Calculated properties

Experiment gives unstrained Au (Fm-3m) a band gap of 0 eV (a metal, no gap). At the PW91 level, dhcp Au (-0.75% strain applied along the [0001] axis) shows a theoretical band gap of 0.00 eV.
When Zr3N4 (cubic (c-Zr3N4), I-43d) is measured, the band gap is 1.6 eV. At the GGA-PBE level, Zr3N4 in I-43d shows a theoretical band gap of 1.53 eV.
At the GGA-PBE level, MgNiH<sub>2</sub> in P4/mmm, No. 123 shows a theoretical band gap of 0.00 eV.
According to GGA-PBEsol, Mg<sub>2</sub>PtSi in P6<sub>3</sub>/mmc, No. 194 has a theoretical band gap of 0.00 eV.
When BN (hexagonal, P63/mmc) is measured, the band gap is 6.4 eV (approximate). According to GGA-PBEsol, BN in Fm-3m has a theoretical band gap of 1.30 eV.
At the optB88-vdW level, Ta3CN2 in C2/m (-0.5% uniaxial strain along [100]) shows a theoretical band gap of 0.00 eV.
According to r²SCAN, CoAg<sub>2</sub>Cu in P-6m2, No. 187 ((0001)-plane biaxial strain: -0.5%) has a theoretical band gap of 0.00 eV.
In the lab, ZrSiO4 (I41/amd) shows a band gap of 7.1 eV (estimate from synchrotron-excited luminescence spectra). At the optB88-vdW level, ZrSiO4 in F-43m shows a theoretical band gap of 5.02 eV.
According to HSE, Ge<sub>3</sub>Si in P-6m2, No. 187 has a theoretical band gap of 0.81 eV.
In experiments on SiC (P63mc), the band gap is 3.27 eV (4H, indirect). According to GW (G0W0@PBEsol), 4H-SiC in P63mc has a theoretical band gap of 3.07 eV.
According to r²SCAN, Hf<sub>2</sub>SnGeO<sub>8</sub> in Cmmm, No. 65 (+1.5% biaxial strain parallel to (010), zero out-of-plane strain) has a theoretical band gap of 2.37 eV.
At the HSE06@PBE level, Zn2SSe in P63mc (+1% biaxial strain in the (0001) plane) shows a theoretical band gap of 2.35 eV.
According to DFT-LDA, Ni8GeSi7 in Pm (+1.5% biaxial strain in the (100) plane) has a theoretical band gap of 0.00 eV.
In experiments on unstrained S (Fddd), the band gap is 2.5 eV. At the HSE06@PBE level, S in P3<sub>2</sub>21, No. 154 ((0001)-plane biaxial strain: +0.75%) shows a theoretical band gap of 2.98 eV.
At the HSEsol level, TiMoN<sub>2</sub> in P4/mmm, No. 123 shows a theoretical band gap of 0.00 eV.
At the vdW-DF-C09 level, NbTaS4 in R3m (at 1.5 GPa) shows a theoretical band gap of 0.00 eV.